Simulation summary

In the lab, AgGaO2 (R-3m) shows a bulk modulus of 172 GPa (delafossite, powder, high-pressure X-ray diffraction).
Q: What does revPBE give for α-silver gallate?
A: The bulk modulus K is 126 GPa.

Task: estimate the r²SCAN0 result for permingeatite (Cu3SbSe4).
Answer: bulk modulus K 64 GPa